Mg3Pd4Ga2 (P-3m1); PET-MAD-S 1.6 (machine-learned potential); elastic constant C44: 34.22 GPa; Poisson's ratio (Hill average): 0.362; longitudinal speed of sound in a polycrystal: 4.367 km/s; transverse speed of sound in a polycrystal: 2.033 km/s; elastic Debye temperature: 274.2 K
Mg$_{3}$Be$_{3}$SeTe$_{5}$ (#156); MACE-MPA-0 (machine-learned potential); elastic constant C44: 12.03 GPa; Poisson's ratio (Hill average): 0.335; longitudinal speed of sound in a polycrystal: 4.331 km/s; transverse speed of sound in a polycrystal: 2.157 km/s; elastic Debye temperature: 239.4 K
K2NaBi (P63/mmc); LDA; elastic constant C44: 8.58 GPa; Poisson's ratio (Hill average): 0.237; longitudinal speed of sound in a polycrystal: 2.965 km/s; transverse speed of sound in a polycrystal: 1.740 km/s; elastic Debye temperature: 173.8 K
L12 titanium trialuminide; optB88-vdW; elastic constant C44: 66.24 GPa; Poisson's ratio (Hill average): 0.236; longitudinal speed of sound in a polycrystal: 7.369 km/s; transverse speed of sound in a polycrystal: 4.332 km/s; elastic Debye temperature: 567.0 K [expt.: TiAl3 (I4/mmm): Poisson's ratio = 0.18; TiAl3 (I4/mmm): Debye temperature = 681 K (single crystal, 295 K, from elastic constants, ultrasonic velocities)]